With SG4, we obtain for HfTa3V4 (space group P4/mmm) a D(E) averaged from about 0.2 eV below to about 0.2 eV above E_F of 1.798 states/eV per atom.

With DFT (r2SCAN), we obtain for CuNb (space group Pm-3m) a D(E) averaged from about 0.2 eV below to about 0.2 eV above E_F of 0.577 states/eV per atom and a mean Fermi speed of 4.037 10⁵ m/s.

Calculations on TaNb2W4Mo (space group R-3m) with hybrid DFT (HSE06) yield a D(E) averaged from about 0.2 eV below to about 0.2 eV above E_F of 0.457 states/eV per atom, an arithmetic mean of the Voigt and Reuss shear moduli of 94.12 GPa, a polycrystalline Young's modulus (Hill) of 252.8 GPa, an elastic stiffness c11 of 374.6 GPa, an elastic stiffness c12 of 215.9 GPa and an elastic stiffness c13 of 205.4 GPa.

Calculations on Cu5Hg (space group Cmmm) with LDA (VWN) yield a D(E) averaged from about 0.2 eV below to about 0.2 eV above E_F of 0.292 states/eV per atom.

With DFT (PBEsol), we obtain for WSiC2 (space group R3m) (uniaxial strain ∥ [1-100]: +0.8%) a D(E) averaged from about 0.2 eV below to about 0.2 eV above E_F of 0.409 states/eV per atom, a mean Fermi speed of 3.435 10⁵ m/s, a strain energy of 0.752 meV atom⁻¹ and a uniaxial normal stress (compression negative) of 2.753 GPa.

Calculations on BaAgNiAl5 (space group Imm2) with DFT (PBEsol) yield a D(E) averaged from about 0.2 eV below to about 0.2 eV above E_F of 0.306 states/eV per atom.

With DFT-LDA, we obtain for Cd8Pb (space group I4/mmm) (remark: doubtful) a D(E) averaged from about 0.2 eV below to about 0.2 eV above E_F of 0.302 states/eV per atom.

With SG4, we obtain for MgIn2SnO6 (space group P-6m2) a D(E) averaged from about 0.2 eV below to about 0.2 eV above E_F of 0.269 states/eV per atom.

With DFT (PBEsol), we obtain for Cs2AgGeBr5Cl (space group I4mm) a D(E) averaged from about 0.2 eV below to about 0.2 eV above E_F of 0.119 states/eV per atom, an arithmetic mean of the Voigt and Reuss shear moduli of 13.69 GPa, a polycrystalline Young's modulus (Hill) of 35.81 GPa, an elastic stiffness c11 of 47.30 GPa, an elastic stiffness c12 of 25.55 GPa and an elastic stiffness c13 of 20.69 GPa.

Calculations on MgScAl6 (space group P4/mmm) (-1% biaxial strain in the (001) plane) with hybrid DFT (HSE06) yield a D(E) averaged from about 0.2 eV below to about 0.2 eV above E_F of 0.272 states/eV per atom.

With MS-PBEl, we obtain for HfMoS2Te2 (space group P3m1) (remark: doubtful: the average over energy may be far from the value at the Fermi level itself, and can even change the other way) a D(E) averaged from about 0.2 eV below to about 0.2 eV above E_F of 0.385 states/eV per atom.

With r²SCAN+D3(BJ)-ATM, we obtain for Lu2GeSe (space group R-3m) (in the Lu2SiSe lattice) a D(E) averaged from about 0.2 eV below to about 0.2 eV above E_F of 0.148 states/eV per atom.

With DFT (PBEsol), we obtain for Sc2MnNi3 (space group Cmmm) (+0.8% uniaxial strain along [001]) a D(E) averaged from about 0.2 eV below to about 0.2 eV above E_F of 0.714 states/eV per atom, a spin polarisation of the electronic states near the Fermi level of -25.13 %, a maximum local spin moment of 3.323 μ_B, a strain energy of 0.206 meV atom⁻¹ and a uniaxial normal stress (compression negative) of 0.676 GPa.

With DFT (r2SCAN), we obtain for Zr2CoAs2 (space group P6_3/mmc) a D(E) averaged from about 0.2 eV below to about 0.2 eV above E_F of 0.275 states/eV per atom and a maximum local spin moment of 0.899 μ_B.

With rev-vdW-DF2, we obtain for Ta6Te3S (space group Amm2) (remark: doubtful) a D(E) averaged from about 0.2 eV below to about 0.2 eV above E_F of 0.629 states/eV per atom.

Calculations on Zr2MnIr2NiAl2 (space group P-4m2) with hybrid DFT (HSE06) yield a D(E) averaged from about 0.2 eV below to about 0.2 eV above E_F of 0.275 states/eV per atom.

With hybrid DFT (HSE06), we obtain for CaCu2Al (space group R-3m) a D(E) averaged from about 0.2 eV below to about 0.2 eV above E_F of 0.344 states/eV per atom, a mean Fermi speed of 9.074 10⁵ m/s, an arithmetic mean of the Voigt and Reuss shear moduli of 32.43 GPa, a polycrystalline Young's modulus (Hill) of 81.36 GPa, an elastic stiffness c11 of 147.6 GPa and an elastic stiffness c12 of 45.68 GPa.

Calculations on BaZrAs2 (space group P6_3/mmc) with hybrid DFT (HSE06) yield a D(E) averaged from about 0.2 eV below to about 0.2 eV above E_F of 0.101 states/eV per atom.

Calculations on PtBi2 (platinum dibismuthide) (space group C2/m) with TM yield a D(E) averaged from about 0.2 eV below to about 0.2 eV above E_F of 0.363 states/eV per atom.

Calculations on Si2C3 (space group Imm2) with r²SCAN+rVV10 yield a D(E) averaged from about 0.2 eV below to about 0.2 eV above E_F of 0.126 states/eV per atom.

With OFR2, we obtain for A15 V3Ge (space group Pm-3n) a D(E) averaged from about 0.2 eV below to about 0.2 eV above E_F of 1.472 states/eV per atom.

Calculations on Bi2FeAlO6 (space group P4/mmm) with DFT-LDA yield a D(E) averaged from about 0.2 eV below to about 0.2 eV above E_F of 0.415 states/eV per atom, a spin polarisation of the electronic states near the Fermi level of -75.59 % and a maximum local spin moment of 1.583 μ_B.

With AM05, we obtain for ScBi2Sb (space group Cmc2_1) a D(E) averaged from about 0.2 eV below to about 0.2 eV above E_F of 0.558 states/eV per atom.

In the lab, Co0.75Mn0.25 (alloy, Fm-3m) shows an ordered moment of 0.6 μB (for Co, average moment). Calculations on MnCo3 (space group P4/mmm) with rVV10+SOC yield a D(E) averaged from about 0.2 eV below to about 0.2 eV above E_F of 1.399 states/eV per atom, a maximum local spin moment of 2.657 μ_B and a largest magnitude of the atomic orbital moment μ_L of 0.079 μ_B.

Calculations on Ba4RhAu (space group C2/m) with hybrid DFT (HSE06) yield a D(E) averaged from about 0.2 eV below to about 0.2 eV above E_F of 0.491 states/eV per atom.

With MN12-SX, we obtain for Mg3Y3RhAgAu (space group P-6) a D(E) averaged from about 0.2 eV below to about 0.2 eV above E_F of 0.691 states/eV per atom.

Calculations on AgSnBi2Te4 (space group P2/m) (pressurized to 8 GPa) with LAK yield a D(E) averaged from about 0.2 eV below to about 0.2 eV above E_F of 0.378 states/eV per atom.

Calculations on Sr2ZrAu3Sb4 (space group P-4m2) with DFT-LDA yield a D(E) averaged from about 0.2 eV below to about 0.2 eV above E_F of 0.441 states/eV per atom.

Calculations on ScPt7 (space group Fm-3m) with MVS (remark: doubtful) yield a D(E) averaged from about 0.2 eV below to about 0.2 eV above E_F of 0.911 states/eV per atom.

With hybrid DFT (HSE06), we obtain for Sc2SiS (space group R-3m) a D(E) averaged from about 0.2 eV below to about 0.2 eV above E_F of 0.192 states/eV per atom and a mean Fermi speed of 6.176 10⁵ m/s.

Calculations on Sr2PtCoSi2 (space group P-4m2) (+1.6% biaxial strain in the (001) plane) with DFT (r2SCAN) yield a D(E) averaged from about 0.2 eV below to about 0.2 eV above E_F of 0.593 states/eV per atom and an avg. in-plane stress (+ = tension) of 1.347 GPa.

With DFT (PBEsol), we obtain for Mo2CoNi2Si4 (space group P3m1) a D(E) averaged from about 0.2 eV below to about 0.2 eV above E_F of 0.457 states/eV per atom, an arithmetic mean of the Voigt and Reuss shear moduli of 66.22 GPa, a polycrystalline Young's modulus (Hill) of 178.2 GPa, an elastic stiffness c11 of 257.2 GPa, an elastic stiffness c12 of 168.2 GPa and an elastic stiffness c13 of 146.3 GPa.